We ran DFT-r2SCAN on Lu3PBi2 (P-3m1) and found that its cell volume per atom is 26.6 Å³ per atom. We ran DFT-PBEsol on Ag₂Ba₂S₂Se (C2/m, monoclinic) and found that its cell volume per atom is 27.2 Å³ per atom. When ordered Cs₀.₅Rb₁.₅PI₅ (Pmm2, orthorhombic) is calculated with DFT (LDA), the cell volume per atom is 41.4 Å³ per atom. We ran DFT (LDA) on HfZrMn4 (F-43m) (spins up-up-down-down) and found that its cell volume per atom is 13.3 Å³ per atom. We ran PET-OMat-S (machine-learned potential) on HfCaN₂ (Imma, orthorhombic) (ordered variant in C2/m) and found that its cell volume per atom is 13.0 Å³ per atom. We ran MACE-MPA-0 (machine-learned potential) on PbTiScN (P-6m2, hexagonal) and found that its cell volume per atom is 16.5 Å³ per atom. We ran GFN1-xTB (tight binding) on Pb₇Se₃Te₄ (R-3m, rhombohedral) (uniaxially strained by +0.8% along [0001]) and found that its cell volume per atom is 28.3 Å³ per atom. We ran DFT-PBEsol on CoAg6Al (P4/mmm) (remark: not the ground state) and found that its cell volume per atom is 15.7 Å³ per atom. We ran DFT-r2SCAN on CdLi₂SiS₂Se₂ (Pc, monoclinic) and found that its cell volume per atom is 22.1 Å³ per atom. When hexagonal close-packed Ru is calculated with GFN1-xTB (tight binding), the cell volume per atom is 14.1 Å³ per atom. Experiment gives it a volume of 13.55 Å³/atom (diffraction). When AgCu₃ (Pmm2, orthorhombic) is calculated with SevenNet-l3i5 (machine-learned potential), the cell volume per atom is 13.4 Å³ per atom. We ran DFT-HSE06 on 1T-PdSe₂ and found that its cell volume per atom is 20.3 Å³ per atom. Measurements on PdSe2 (Pbca) find a volume of 21.20 Å³/atom (diffraction). We ran rev-vdW-DF2 on MoO3 (Cmcm) (-0.5% uniaxial strain along [010]) and found that its cell volume per atom is 12.7 Å³ per atom. In the lab, unstrained MoO3 (Pnma) shows a volume of 12.69 Å³/atom (diffraction). We ran DFT-r2SCAN on SnAuCu₄ (C2, monoclinic) and found that its cell volume per atom is 14.2 Å³ per atom. When As₂SSe₂ (R-3m, rhombohedral) (uniaxially strained by -1.2% along [11-20]) is calculated with PET-OMat-S+D3(BJ) (machine-learned potential), the cell volume per atom is 21.7 Å³ per atom. We ran DFT-r2SCAN on CoCu3In4 (P4/mmm) and found that its cell volume per atom is 16.4 Å³ per atom. When Pb4SnS5 (R-3m) is calculated with DFT-r2SCAN, the cell volume per atom is 26.2 Å³ per atom. When Ni₄PdIrGe₄Si₂ (I4mm, tetragonal) (+0.8% equibiaxial strain in (100)) is calculated with DFT-HSE06, the cell volume per atom is 13.8 Å³ per atom. We ran rev-vdW-DF2 on Sn₃MoS₈ (P3m1, trigonal) and found that its cell volume per atom is 21.8 Å³ per atom. We ran DFT-PBEsol on Ba2CdSe2F2 (P-4m2) and found that its cell volume per atom is 24.2 Å³ per atom. We ran DFT-HSE06 on Rb₂GeBr₂I₂ (I4/mmm, tetragonal) and found that its cell volume per atom is 40.5 Å³ per atom. We ran MACE-MPA-0 (machine-learned potential) on Co₉TiTa₂ (R3m, rhombohedral) and found that its cell volume per atom is 12.1 Å³ per atom. We ran DFT-PBEsol on Ga₂AlZn₃Au₆Sr₃ (F222, orthorhombic) (-1% equibiaxial strain in (010)) and found that its cell volume per atom is 20.9 Å³ per atom. We ran MACE-MPA-0 (machine-learned potential) on Ta3WSi2C6 (P3m1) and found that its cell volume per atom is 12.7 Å³ per atom. When CSe₂ (P4₂/mnm, tetragonal) is calculated with rVV10, the cell volume per atom is 29.4 Å³ per atom. When TlTe (I4/mcm) is calculated with DFT-PBEsol, the cell volume per atom is 31.4 Å³ per atom. As measured, TlTe (P42/nmc) has a volume of 31.97 Å³/atom (diffraction). When Ir₈Fe₃ (C2/m, monoclinic) is calculated with DFT-PBEsol, the cell volume per atom is 13.3 Å³ per atom. When NbCsRb₂O₄ (Aem2, orthorhombic) is calculated with DFT-PBEsol, the cell volume per atom is 24.7 Å³ per atom. We ran MACE-MPA-0 (machine-learned potential) on Pt₃O₈ (R-3, rhombohedral) and found that its cell volume per atom is 11.1 Å³ per atom. We ran DFT-r2SCAN on ordered Sn₀.₅Ge₀.₅InP₂ (Fmm2, orthorhombic) (+3% equibiaxial strain in (001)) and found that its cell volume per atom is 24.3 Å³ per atom. When Ga₂AlAg₃S₆ (P31m, trigonal) (P31m-type order, 67% pairs of dissimilar atoms) is calculated with DFT-r2SCAN, the cell volume per atom is 18.7 Å³ per atom. When InRhF6 (R-3) is calculated with DFT-HSE06, the cell volume per atom is 13.8 Å³ per atom.